{"formula": "K3Rb3H4Cl2", "sg": "C2", "xc": "HISS", "incompressibility [GPa]": 14}
{"formula": "Fe7Co5PtNi", "sg": "P4mm", "xc": "EAM (force field)", "remark": "doubtful: it relaxed to a cell whose proportions differ from the given one's by over 8%; without LO-TO splitting", "ω_max(Γ) [1/cm]": 287}
{"formula": "URuAl5", "sg": "P4/mmm", "xc": "MACE-MPA-0 (machine-learned potential)", "remark": "not the ground state", "second-order elastic constant C44 [GPa]": 87.76, "Poisson's ratio from the Hill-averaged bulk and shear moduli": 0.214, "longitudinal wave velocity of the polycrystalline aggregate [km/s]": 5.788, "vt (polycrystal) [km/s]": 3.492, "elastic Debye temperature θD [K]": 437.3}
{"formula": "Ta5Hf2", "sg": "I4/mmm", "xc": "PET-OMAD-S (machine-learned potential)", "lowest ω_opt(Γ) (< 0 if imaginary) [1/cm]": 43.99}
{"formula": "Cu2GaMnSe4", "sg": "Aem2", "xc": "PBEsol", "remark": "not the ground state", "density of electronic states g(E) within roughly 0.4 eV on either side of the Fermi level [states/eV per atom]": 0.371, "spin polarisation of the electronic states near the Fermi level [%]": 51.80, "highest spin moment of any atom [Bohr magnetons]": 3.914, "energy difference ΔE with respect to the I-42m ordered configuration [meV per atom]": 8.592}
{"formula": "Cd5Mg3Se6Te2", "sg": "R3m", "xc": "CAM-B3LYP", "theoretical Eg (direct) [eV]": 3.422}
{"formula": "Cu2CoSn", "sg": "F-43m", "xc": "SCAN", "density of electronic states g(E) within roughly 0.2 eV on either side of the Fermi level [states/eV per atom]": 0.670, "average band velocity magnitude at EF [10⁵ m/s]": 4.816}
{"formula": "mercury chromite", "sg": "I4_1/amd", "case": "-3% equibiaxial strain in (100)", "xc": "LDA", "remark": "doubtful: the gap is so narrow that the bands may be crossed or inverted", "theoretical bandgap energy [eV]": 0.1}
{"formula": "Nb5Ta4Co", "sg": "P4/mmm", "xc": "r2SCAN", "589 nm reflectivity [%]": 60.73, "refractive index at 589 nm": 2.406, "optical extinction coefficient at a wavelength of 589 nm": 3.593, "refractive index at 193 nm": 1.143, "optical extinction coefficient at a wavelength of 193 nm": 3.104}
{"formula": "vanadyl difluoride", "sg": "Imm2", "case": "FM configuration", "xc": "HSE06+D3(BJ)", "magnetization M [Bohr magnetons per atom]": 0.2}
{"formula": "gallium sesquisulfide", "sg": "Cm", "case": "+1.6% axial strain in the [001] direction", "xc": "LMBJ", "effective mass of electrons [m₀]": 0.49}
{"formula": "Sr2ZrIrO6", "sg": "C2/m", "case": "pressure: 6 GPa", "xc": "LDA", "magnetization M [Bohr magnetons per atom]": 0.0}
{"formula": "SrAgAl3Ga3", "sg": "P4mm", "case": "-1% biaxial strain in the (100) plane", "xc": "HSE06", "theoretical bandgap energy [eV]": 0.0}
{"formula": "beryllium nitride", "sg": "P6_3/mmc", "xc": "optB88-vdW", "volume [Å3/atom]": 7, "lab value": "Be3N2 (Ia-3): volume = 6.75 Å³/atom (diffraction)"}
{"formula": "V4Cd5O12", "sg": "C2/c", "xc": "r2SCAN", "magnetization M [Bohr magnetons per atom]": 0.3}
{"formula": "Ba2HfSe4", "sg": "I4/mmm", "xc": "PBEsol", "formation energy from the elements [eV atom⁻¹]": -1.8}
{"formula": "HfTiCSi", "sg": "Pm", "case": "+1% equibiaxial strain in (100)", "xc": "r2SCAN", "lattice parameter a [Å]": 4.806, "b-axis length [Å]": 3.275, "cell parameter along the c axis [Å]": 7.353, "calculated density [g/cm3]": 7.731, "avg. NN distance rNN [Å]": 2.235, "distance from titanium to the closest atom in its first coordination shell [Å]": 2.152}
{"formula": "Hf3TaAl2C2", "sg": "P3m1", "xc": "PBEsol", "density of electronic states g(E) within roughly 0.4 eV on either side of the Fermi level [states/eV per atom]": 0.314}
{"formula": "WRu8", "sg": "I4/mmm", "case": "+1.5% shear strain between [001] and [110]", "xc": "r2SCAN", "density of electronic states g(E) within roughly 0.2 eV on either side of the Fermi level [states/eV per atom]": 1.044, "strain energy [meV per atom]": 2.264, "tangential stress [GPa]": 3.517}
{"formula": "h-zirconium ruthenium phosphide", "case": "+0.5% equibiaxial strain in (11-20)", "xc": "r2SCAN", "remark": "doubtful: the average over energy may be far from the value at the Fermi level itself, and can even change the other way", "density of electronic states g(E) within roughly 0.2 eV on either side of the Fermi level [states/eV per atom]": 0.609}
{"formula": "NbRh7", "sg": "Fm-3m", "xc": "LDA", "density of electronic states g(E) within roughly 0.2 eV on either side of the Fermi level [states/eV per atom]": 1.043}
{"formula": "SrTaNO2", "sg": "Pmc21", "case": "-2% uniaxial strain along [010]", "xc": "PET-MAD-S 1.6 (machine-learned potential)", "strain energy [meV per atom]": 3.800, "uniaxial stress σ (positive in tension) [GPa]": -4.495}
{"formula": "In2TeSe", "sg": "P6_3mc", "xc": "HSE06+D3", "volume [Å3/atom]": 33}
{"formula": "MgSn4Se5", "sg": "I4/m", "xc": "LAK", "remark": "doubtful", "effective mass of electrons [m₀]": 0.33}